Computed values

Q: What does HSE06 give for Bi$_2$CdO$_4$ (I4$_1$/amd, no. 141)?
A: The volume is 18.1 Å³ per atom.
Measurements on it find a volume of 17.49 Å³/atom (293 K, diffraction).